Calculated properties

Q: What does DFT-LDA give for Nb2Ru4CuAl3 (Amm2) (+0.8% biaxial strain in the (010) plane)?
A: The calculated Eg is 0.00 eV.

Task: estimate the HSE03 result for HfSiC2 (Cm) (+6.75% shear strain between [010] and [100]) (remark: doubtful: the k-points may have missed a band edge, or a crossing of bands).
Answer: calculated Eg 1.30 eV

Q: What does HSE06 hybrid DFT give for a sheet of TiMo3S6Se2 (+1% biaxial strain in its plane) (remark: doubtful: the step to a band edge, which was taken from another method's bands, may not hold here)?
A: The calculated Eg is 0.40 eV.

Q: What does DFT-LDA give for cubic barium zirconium oxide (Pm-3m, No. 221)?
A: The calculated Eg is 3.14 eV.
Experimentally, BaZrO3 (Pm-3m) has a band gap of 5.0 eV (perovskite, powder, optical spectroscopy).

Task: estimate the GGA-PBE result for MgSb2 (Amm2).
Answer: calculated Eg 0.00 eV

Task: estimate the HSEsol result for MgHg2SeTe2 (P3m1, No. 156).
Answer: calculated Eg 0.00 eV

Task: estimate the HSE06@PBE result for Ga2AlP3 (Cmc21, No. 36) (+2.4% equibiaxial strain in (100)).
Answer: calculated Eg 2.04 eV

Q: What does GW (G0W0@PBEsol) give for 2H-WSSe (P63mc)?
A: The calculated Eg is 1.13 eV.
Measurements on WSSe (P3m1) find an optical gap of 1.89 eV (film, 1 layer, 4 K, reflectance contrast and photoluminescence).

Q: What does HSE06@PBE give for YGa2N3 (Cm, No. 8) (at a pressure of 7.5 GPa)?
A: The calculated Eg is 2.57 eV.

Task: estimate the r2SCAN meta-GGA result for spinel cadmium selenochromite.
Answer: calculated Eg 0.78 eV
When CdCr2Se4 (Fd-3m) is measured, the band gap is 1.16 eV (20 K).

Task: estimate the GGA-PBEsol result for InAlPSb (Pmm2, No. 25) (uniaxially strained by +2.4% along [001]).
Answer: calculated Eg 0.16 eV

Task: estimate the WC result for CdCuO2 (R3m, No. 160) (uniaxially strained by +0.5% along [0001]).
Answer: calculated Eg 0.00 eV

Q: What does GGA-PBE give for an atomically thin sheet of cadmium dichloride (CdCl2)?
A: The calculated Eg is 3.92 eV.

Task: estimate the PBEsol+D3(BJ) result for SrPbCl4 (P4/nmm, No. 129).
Answer: calculated Eg 3.19 eV

Task: estimate the HSE06@PBE result for perovskite potassium zinc trifluoride (+2% axial strain along [001] at fixed cross-section).
Answer: calculated Eg 6.17 eV

Task: estimate the HSE03 result for an atomically thin sheet of W2MoS6 (uniaxially strained by +4.8% along a shortest lattice vector, transverse dimensions unchanged).
Answer: calculated Eg 1.76 eV

Task: estimate the RPBE result for NaLaHf2Te6 (Amm2, No. 38).
Answer: calculated Eg 0.00 eV

Q: What does r2SCAN meta-GGA give for La2Pd2ZnSn (Pc) (-2.4% biaxial strain in the (100) plane)?
A: The calculated Eg is 0.00 eV.

Task: estimate the DFT-LDA result for Cu2In3 (C2/m, No. 12) (at a pressure of 2.5 GPa).
Answer: calculated Eg 0.00 eV

Q: What does LAK give for PbAl2SnO6 (Imm2)?
A: The calculated Eg is 1.44 eV.

Q: What does HSE06@PBE give for Al3BAs4 (Cm, No. 8)?
A: The calculated Eg is 0.94 eV.

Q: What does GGA-PBE give for Ga2AlAs3 (P3m1)?
A: The calculated Eg is 0.71 eV.

Q: What does PBE0@PBE give for AlB7N8 (Amm2, No. 38)?
A: The calculated Eg is 4.52 eV.

Task: estimate the PBE0 result for lanthanum copper oxytelluride (LaCuOTe) (P4/nmm, No. 129).
Answer: calculated Eg 2.91 eV
Measurements on it find a band gap of 2.4 eV (powder, optical measurement).

Q: What does DFT-LDA give for vanadium monoboride (VB) (Fm-3m, No. 225) (uniaxially strained by -2.25% along [110])?
A: The calculated Eg is 0.00 eV.
Experiment gives unstrained VB (Cmcm) a band gap of 0 eV (metallic, no gap).

Task: estimate the GGA-PBE result for Ti3NiSi4 (Pmm2, No. 25) (at a pressure of 16 GPa).
Answer: calculated Eg 0.00 eV

Task: estimate the HSE03 result for a sheet of SnSe.
Answer: calculated Eg 1.05 eV

Task: estimate the HSE06@PBE result for cubic K2ReBr6 (Fm-3m) (+1% biaxial strain in the (111) plane) (remark: not the ground state).
Answer: calculated Eg 2.57 eV

Q: What does GGA-PBE give for SrSc2ZrO6 (R32, No. 155)?
A: The calculated Eg is 3.11 eV.

Task: estimate the revPBE+D3 result for MgZnO2 (Pmn21) (-3% uniaxial strain along [010], other dimensions held).
Answer: calculated Eg 2.09 eV
Experimentally, Mg0.5Zn0.5O (alloy) has a band gap of 4.5 eV (film).

Task: estimate the r2SCAN+D3(BJ) result for Bi2Sb4SeTe8 (Cm, No. 8) (+4.5% biaxial strain in (100), no Poisson relaxation).
Answer: calculated Eg 0.50 eV

Task: estimate the HSE06 hybrid DFT result for an atomically thin sheet of GeBi2SeTe3.
Answer: calculated Eg 0.99 eV